Crystal  Case  lab value  Method  Cell volume per atom [Å3/atom]
FeOCl-type titanium nitride bromide  (001)-plane biaxial strain: -0.75%  unstrained TiNBr (Pmmn): volume = 18.26 Å³/atom (diffraction)  PBE+D3(BJ)  18